formula; symmetry; system; observed; functional; result
Sr3Bi2Se6; R-3m; -1.2% [1-100] uniaxial strain; -; r2SCAN+D3(BJ); "lattice constant a 4.262 Å; lattice constant c 61.68 Å; density 5.886 g/cm³; mean distance to the nearest neighbour 2.999 Å; shortest distance from Se to its first shell of neighbours 2.866 Å; longest distance from Se to its first shell of neighbours 3.127 Å"
YCrGa5; P4/mmm; NM calculation; -; DFT-PBEsol; "lattice constant a 4.237 Å; lattice constant c 6.793 Å; density 6.666 g/cm³; mean distance to the nearest neighbour 2.627 Å"
Sc2O3; R-3c; -; Sc2O3 (cubic, Ia-3): density 3.841 g/cm³ (theoretical density); DFT-PBEsol; "lattice constant a 5.322 Å; lattice constant c 14.15 Å; density 3.957 g/cm³; mean distance to the nearest neighbour 2.060 Å; shortest distance from Sc to another atom 2.060 Å"
LiO8; Cm; -; -; DFT-r2SCAN; "lattice constant a 7.893 Å; lattice constant b 5.928 Å; lattice constant c 4.929 Å; density 2.442 g/cm³; mean distance to the nearest neighbour 1.329 Å; β of the conventional cell 127.3 °"
Hf2W7; P-3m1; (0001) plane strained biaxially by -2%; -; DFT-r2SCAN; "lattice constant a 4.472 Å; lattice constant c 8.565 Å; density 18.40 g/cm³; mean distance to the nearest neighbour 2.733 Å; shortest distance from Hf to its first shell of neighbours 2.748 Å; longest distance from Hf to its first shell of neighbours 3.203 Å"
Na4HgP2; R-3m; +0.75% [0001] uniaxial strain; unstrained Na4HgP2 (R-3m): a = 5.008, c = 25.447 Å (diffraction); DFT-PBEsol; "lattice constant a 4.964 Å; lattice constant c 25.58 Å; density 3.235 g/cm³; mean distance to the nearest neighbour 2.692 Å; shortest distance from Hg to its first shell of neighbours 2.389 Å; longest distance from Hg to its first shell of neighbours 2.389 Å"
AgIn5; I4/mcm; at 2 GPa; -; DFT-r2SCAN; "lattice constant a 7.084 Å; lattice constant c 11.46 Å; density 7.875 g/cm³; mean distance to the nearest neighbour 2.946 Å; shortest distance from Ag to its first shell of neighbours 2.865 Å; longest distance from Ag to its first shell of neighbours 2.986 Å"
MgCu5S5Se; P3m1; (0001) plane strained biaxially by -0.75%; -; DFT-r2SCAN; "lattice constant a 3.709 Å; lattice constant c 18.49 Å; density 4.381 g/cm³; mean distance to the nearest neighbour 2.261 Å; shortest distance from Mg to its first shell of neighbours 2.366 Å; longest distance from Mg to its first shell of neighbours 2.446 Å"
CaPdBN; P4/nmm; (110) plane strained biaxially by +1%; unstrained CaPdBN (tetragonal, P4/nmm): a = 3.774, c = 7.609 Å; DFT-r2SCAN; "lattice constant a 3.780 Å; lattice constant c 7.684 Å; density 5.182 g/cm³; mean distance to the nearest neighbour 1.858 Å; shortest distance from B to its first shell of neighbours 1.367 Å; longest distance from B to its first shell of neighbours 1.367 Å"
Sc8Pt4Cu2ZnCd; P2/m; (001) plane strained biaxially by -1.6%; -; DFT-r2SCAN; "lattice constant a 7.943 Å; lattice constant b 4.595 Å; lattice constant c 8.183 Å; density 8.482 g/cm³; mean distance to the nearest neighbour 2.778 Å; shortest distance from Pt to its first shell of neighbours 2.764 Å"
Ca4Ag3Ge; R-3m; at 1.5 GPa; -; DFT-r2SCAN; "lattice constant a 5.105 Å; lattice constant c 25.35 Å; density 4.846 g/cm³; mean distance to the nearest neighbour 3.097 Å; shortest distance from Ca to its first shell of neighbours 3.075 Å; longest distance from Ca to its first shell of neighbours 3.622 Å"
CuCdGe2As4; I-4; -; -; DFT-r2SCAN; "lattice constant a 5.763 Å; lattice constant c 11.20 Å; density 5.546 g/cm³; mean distance to the nearest neighbour 2.423 Å; shortest distance from Ge to its first shell of neighbours 2.448 Å; longest distance from Ge to its first shell of neighbours 2.465 Å"
D019 Fe3Ge; -; -; a = 5.19, c = 4.22 Å (hexagonal D0_19 (ε)); DFT-PBEsol; "lattice constant a 5.076 Å; lattice constant c 4.161 Å; density 8.590 g/cm³; mean distance to the nearest neighbour 2.492 Å; shortest distance from Ge to its first shell of neighbours 2.538 Å; longest distance from Ge to its first shell of neighbours 2.565 Å"
Pb4SSe2Te; P2/m; at 1.5 GPa; -; DFT-r2SCAN; "lattice constant a 7.547 Å; lattice constant b 4.362 Å; lattice constant c 7.553 Å; density 8.122 g/cm³; mean distance to the nearest neighbour 3.050 Å; mean distance from the Pb site to its 6 nearest neighbours 3.084 Å"
triclinic CuWO4; P-1; +2% uniaxial strain along [001]; "CuWO4 (triclinic cuproscheelite, P-1): a = 4.709, b = 5.845, c = 4.884 Å (powder x-ray diffraction, on the paper's own axes); unstrained CuWO4 (P-1): density 7.5 g/cm³ (298 K)"; DFT-r2SCAN; "lattice constant a 4.684 Å; lattice constant b 4.877 Å; lattice constant c 5.994 Å; density 7.650 g/cm³; mean distance to the nearest neighbour 1.852 Å; shortest distance from Cu to its first shell of neighbours 1.908 Å"
Hf9Ta2NbO3; P-3m1; -2.25% [0001] uniaxial strain; -; DFT-r2SCAN; "lattice constant a 6.291 Å; lattice constant c 7.500 Å; density 13.63 g/cm³; mean distance to the nearest neighbour 2.381 Å; shortest distance from O to its first shell of neighbours 2.203 Å; longest distance from O to its first shell of neighbours 2.206 Å"
BiNbO4; Cmc21; -1% uniaxial strain along [100]; unstrained BiNbO4 (phase not stated): density 7.297 g/cm³ (from XRD lattice parameters); DFT-HSE06; "lattice constant a 3.853 Å; lattice constant b 15.21 Å; lattice constant c 5.692 Å; density 7.283 g/cm³; mean distance to the nearest neighbour 1.999 Å; shortest distance from Bi to its first shell of neighbours 2.238 Å"
Fe5CoNi; Cm; (100) plane strained biaxially by -1.5%; -; DFT-r2SCAN; "lattice constant a 9.216 Å; lattice constant b 2.799 Å; lattice constant c 6.244 Å; density 8.291 g/cm³; mean distance to the nearest neighbour 2.433 Å; shortest distance from Ni to its first shell of neighbours 2.446 Å"
Mg3Lu4Al; P4/mmm; (001) plane strained biaxially by +1.2%; -; DFT-r2SCAN; "lattice constant a 3.690 Å; lattice constant c 14.53 Å; density 6.712 g/cm³; mean distance to the nearest neighbour 3.166 Å; shortest distance from Mg to its first shell of neighbours 3.203 Å; longest distance from Mg to its first shell of neighbours 3.732 Å"
In2TaNbO8; P2; -; -; DFT-PBEsol; "lattice constant a 4.837 Å; lattice constant b 5.791 Å; lattice constant c 5.150 Å; density 7.271 g/cm³; mean distance to the nearest neighbour 1.960 Å; β of the conventional cell 91.16 °"
CuZr; Cm; -; CuZr (amorphous): density 7.3 g/cm³ (melt-spun metallic glass ribbon); DFT-PBEsol; "lattice constant a 6.403 Å; lattice constant b 8.160 Å; lattice constant c 5.374 Å; density 7.607 g/cm³; mean distance to the nearest neighbour 2.617 Å; β of the conventional cell 105.7 °"
Sr2CuO2Cl2; I4/mmm; -; a = 3.972, c = 15.613 Å (K2NiF4-type body-centred tetragonal, 300 K, neutron diffraction); r2SCAN+rVV10; "lattice constant a 3.951 Å; lattice constant c 15.60 Å; density 4.661 g/cm³; mean distance to the nearest neighbour 2.408 Å"
CaMg5ZnCu; C2; -; -; DFT-r2SCAN; "lattice constant a 9.265 Å; lattice constant b 10.50 Å; lattice constant c 4.026 Å; density 2.734 g/cm³; mean distance to the nearest neighbour 2.781 Å"
Fe3AlSiGe; P4/mmm; -; -; DFT-r2SCAN; "lattice constant a 3.967 Å; lattice constant c 8.392 Å; density 7.425 g/cm³; mean distance to the nearest neighbour 2.397 Å"
In3Ga2BSb6; P3m1; (11-20) plane strained biaxially by +1%; -; DFT-r2SCAN; "lattice constant a 4.420 Å; lattice constant c 21.94 Å; density 5.530 g/cm³; mean distance to the nearest neighbour 2.636 Å; shortest distance from In to its first shell of neighbours 2.774 Å; longest distance from In to its first shell of neighbours 2.846 Å"
ZrPt5Co2; I4/mmm; NM calculation; -; DFT-PBEsol; "lattice constant a 3.893 Å; lattice constant c 15.13 Å; density 17.16 g/cm³; mean distance to the nearest neighbour 2.621 Å"
Pb2Sn2HgS5; Cm; (001) plane strained biaxially by +0.5%; -; DFT-HSE06; "lattice constant a 7.397 Å; lattice constant b 4.228 Å; lattice constant c 16.73 Å; density 6.430 g/cm³; mean distance to the nearest neighbour 2.643 Å; shortest distance from S to its first shell of neighbours 2.371 Å"
AgCuHgGeSe4; Ama2; -2.4% [100] uniaxial strain; -; DFT-r2SCAN; "lattice constant a 8.437 Å; lattice constant b 8.263 Å; lattice constant c 11.52 Å; density 6.290 g/cm³; mean distance to the nearest neighbour 2.441 Å; shortest distance from Hg to its first shell of neighbours 2.567 Å"
Hf3InP; Cmcm; +0.8% [010] uniaxial strain; -; DFT-r2SCAN; "lattice constant a 3.574 Å; lattice constant b 11.95 Å; lattice constant c 9.726 Å; density 10.89 g/cm³; mean distance to the nearest neighbour 2.592 Å; shortest distance from Hf to its first shell of neighbours 2.477 Å"
PbS; Pm-3m; at 6 GPa; PbS (galena, Fm-3m) at ambient pressure: density 7.6 g/cm³; DFT-r2SCAN; "lattice constant a 3.538 Å; density 8.974 g/cm³; mean distance to the nearest neighbour 3.064 Å; shortest distance from S to its first shell of neighbours 3.064 Å; longest distance from S to its first shell of neighbours 3.064 Å; change in volume -7.942 %"
ScTa2Ga4; I4/mmm; -; -; DFT-r2SCAN; "lattice constant a 6.599 Å; lattice constant c 5.497 Å; density 9.513 g/cm³; mean distance to the nearest neighbour 2.684 Å; shortest distance from Ga to its first shell of neighbours 2.619 Å; longest distance from Ga to its first shell of neighbours 2.912 Å"
CoNiCu3; Imm2; -; -; DFT-r2SCAN; "lattice constant a 2.499 Å; lattice constant b 3.536 Å; lattice constant c 12.64 Å; density 9.165 g/cm³; mean distance to the nearest neighbour 2.474 Å"